Calculations on the (010) surface plane of In3Ga2As4Sb in Cm, #8 (8.5 Å thick film) with HISS yield a calculated band gap E_g of 1.85 eV.
With hybrid DFT (HSE06), we obtain for InGaAl3Sb5 in R3m, #160 a calculated band gap E_g of 0.80 eV.
With hybrid DFT (HSE06), we obtain for a (10-10)-oriented film of RhIn2 (≈13 Å thick, In → Mg substitution at the outermost In sites) a calculated band gap E_g of 0.00 eV.
Calculations on the (11-20) surface plane of ZrAuCu in P-6m2, #187 (13.4 Å thick film) with hybrid DFT (HSE06) yield a calculated band gap E_g of 0.00 eV.
Calculations on Sc5ZrN6 in C2/m with hybrid DFT (HSE06) yield a calculated band gap E_g of 0.00 eV.
With r²SCAN+D3(BJ), we obtain for a sheet of WSSe in Pnma (1 layer) a calculated band gap E_g of 1.83 eV. Experiment gives WSSe (P3m1) an optical gap of 1.89 eV (film, 1 layer, 4 K, reflectance contrast and photoluminescence).
Calculations on Ta2WTe4S2 in Cm, #8 with rev-vdW-DF2 yield a calculated band gap E_g of 0.00 eV.
Calculations on MgLa2HfO6 in R-3 with HISS yield a calculated band gap E_g of 7.18 eV.